Crystal, Symmetry, Case, Theory, Remark, Result, measured
Mg2HgN2, C2/m, -, GGA-PBEsol, without LO-TO splitting, highest optical phonon frequency at Γ 665 cm-1, -
MnNi2SnN, P4/mmm, -, r²SCAN+rVV10, -, DOS within ~0.4 eV of E_F 0.433 states/eV per atom; electron spin polarization in an energy window around E_F 9.39 %; largest on-site spin moment 2.877 μ_B, -
ordered Sn0.25Ge0.75S0.5Se0.5, R3m, -0.5% equibiaxial strain in (0001), r²SCAN, doubtful: it relaxed to a cell whose proportions differ from the given one's by over 8%, minimum optical phonon frequency ω_min at the Γ point (imaginary modes negative) 38.99 cm-1, -
K2AcSbS4, P2/m, -, BLYP, -, E_f -1.36 eV atom⁻¹, -
Ge3Te4, R-3m, -, vdW-DF3-opt1, -, E_f -0.06 eV atom⁻¹, -
MnCdSe2, R-3m, on the lattice of MnHgSe2, DFT-LDA, -, total magnetic moment per atom 0.70 Bohr magnetons per atom, -
PbSn, R-3m, -, HSE, -, DOS within ~0.2 eV of E_F 0.130 states/eV per atom, -
KS, Immm, -, GGA-PBEsol, -, calculated E_gap 1.53 eV, -
EuGe2-type barium disilicide, -, under +5.4% shear between [0001] and [1-100], GGA-PBEsol, without LO-TO splitting, highest optical phonon frequency at Γ 425 cm-1, "BaSi2 (orthorhombic, Pnma): highest zone-centre phonon 486 cm⁻¹ (film, Raman microscopy)"
ilmenite-type nickel(II) titanate, -, +3% axial strain in the [1-100] direction, HSE, not the ground state, cell volume per atom 10.1 Å³/atom, unstrained NiTiO3 (R-3): volume 10.11 Å³/atom (diffraction)
ordered In0.25Al0.5Ga0.25As0.5Sb0.5, Pm, +1.5% equibiaxial strain in (010), r²SCAN, -, cell volume per atom 27.9 Å³/atom, -
CsZnInBr5Cl, P1, -, DFT-LDA, doubtful, directionally averaged hole effective mass (harmonic mean) 1.984 m0, -
EuAs2O4I, P4/mmm, -, r²SCAN, without LO-TO splitting, highest optical phonon frequency at Γ 481 cm-1, -
LiYCl4, C2/m, +2% axial strain in the [010] direction, vdW-DF-cx, -, calculated E_gap 3.46 eV, -
K2PdS2, Cmc2_1, -, r²SCAN, -, E_f -1.08 eV atom⁻¹, -
Na2WO4 (sodium tungstate), Fd-3m, -, r²SCAN, -, cell volume per atom 13.4 Å³/atom, "volume 13.59 Å³/atom (298 K, diffraction)"
ZnCd3Te4, Amm2, -, GGA-PBEsol, -, calculated E_gap 0.84 eV, -
LuAuSSe, R-3m, -, GGA-PBEsol, -, single-crystal elastic constant C33 100.3 GPa; single-crystal elastic constant C44 25.99 GPa; ν_VRH 0.413; polycrystalline longitudinal sound velocity 3.123 km/s; polycrystalline transverse sound velocity 1.200 km/s; Debye characteristic temperature from elastic data 145.4 K, -
SrCa2NP, P4/mmm, -, WC, -, cell volume per atom 22.1 Å³/atom, -
W2AlC, P6_3/mmc, -, PET-MAD-S 1.6 (machine-learned potential), without LO-TO splitting, highest optical phonon frequency at Γ 606 cm-1, -
Y2ScGa6, P6/mmm, -, optB88-vdW, -, DOS within ~0.2 eV of E_F 0.500 states/eV per atom, -
rammelsbergite (NiAs2), Pnnm, -, PET-OMat-S (machine-learned potential), -, cell volume per atom 16.6 Å³/atom, volume 16.29 Å³/atom (diffraction)
SrBe2PAs, I4mm, -, SevenNet-0 (machine-learned potential), -, bulk elastic modulus 67 GPa, -
Sr4ZnMg, P4/mmm, -, HSE12s, -, single-crystal elastic constant C33 23.09 GPa; single-crystal elastic constant C44 12.08 GPa; ν_VRH 0.245; polycrystalline longitudinal sound velocity 3.191 km/s; polycrystalline transverse sound velocity 1.855 km/s; Debye characteristic temperature from elastic data 177.1 K, -